Simulation summary

Formula	Space group	Case	Functional	Remark	Cell volume per atom [Å^3/atom]	experiment
In2BiKI5Cl	#1	-	HISS	-	45.6	-
zinc-blende CdTe	-	+1.5% [110] uniaxial strain	r2SCAN+D4	-	35.0	unstrained CdTe (F-43m): volume 34.01 Å³/atom (diffraction)
lutetium cobalt silicide (LuCoSi)	#129	-	SOGGA	-	15.8	-
ZrHfS3Te	#156	-	HSE06+D3(BJ)	-	22.9	-
sodium silver carbide (NaAgC2)	#123	-	vdW-DF2	-	19.5	-
barium platinum zinc nitride (Ba2PtZnN)	#123	-	LDA	-	24.1	-
HfPb2GeO8	Pmmm	-	AM05	-	12.6	-
Be4Se3O	#215	-	PBEsol	-	13.9	-
CaScCu2Pb2	P-3m1	+1% biaxial strain in the (0001) plane	HSE06	-	22.7	-
SrScAu2Ga2	P-3m1	-	PBEsol	-	21.1	-
Y2Cu3Si	R-3m	-	PBEsol	-	16.3	-
magnesium mercury zinc sulfide (Mg2HgZnS4)	#115	-	r2SCAN	-	22.7	-
CdGaSbSe	R3m	-2% biaxial strain in the (0001) plane	r2SCAN	-	28.1	-
MgSiAsP	#24	-	MACE-MPA-0 (machine-learned potential)	-	22.5	-
ZnTeO4	#13	-	MACE-MPA-0 (machine-learned potential)	-	11.7	-
zinc mercury telluride (ZnHg3Te4)	#38	-	r2SCAN	-	33.7	-
In2SiGeS6	#8	-	r2SCAN+D3(BJ)	-	22.2	-
Al3GaAs3Sb	#156	(0001) biaxial strain, ε = -2.4%	r2SCAN	-	23.5	-
Sn3S5Se	#156	-	rVV10	doubtful: it relaxed to a cell whose proportions differ from the given one's by over 8%	23.3	-
Pt2Ge2TeS	#4	-	PET-OMAD-S (machine-learned potential)	-	18.8	-
ScAs3Se6	R3m	-	r2SCAN+D3(BJ)	-	23.1	-
NbSn2S3Se3	#156	pressurized to 2 GPa	HSE06+D3(BJ)	-	20.8	-
zinc tin oxide (ZnSnO3)	#12	-	PBEsol	-	12.2	-
intermetallic Au4Ga3	#139	-	HSE06	-	17.4	-
barium tantalum manganese oxide (Ba2TaMnO6)	#225	-	r2SCAN	not the ground state	13.3	-
FePTe	#14	-	PET-OMat-S (machine-learned potential)	-	16.7	-
LaZnGa3	I-4m2	-	PBEsol	-	19.3	-
intermetallic BaNi3Cu2	#191	-	HSE06	-	15.5	-
intermetallic ScTiFe4	#216	-	r2SCAN+rVV10	doubtful	13.8	-
calcium silver aluminum sulfide (CaAg2AlS4)	#121	-	PBEsol	-	20.1	-
intermetallic YHfZn2	#123	-	r2SCAN	-	19.9	-
hcp Rh	-	pressurized to 4 GPa	GFN1-xTB (tight binding)	-	14.1	Rh (Fm-3m) at ambient pressure: volume 13.75 Å³/atom (diffraction)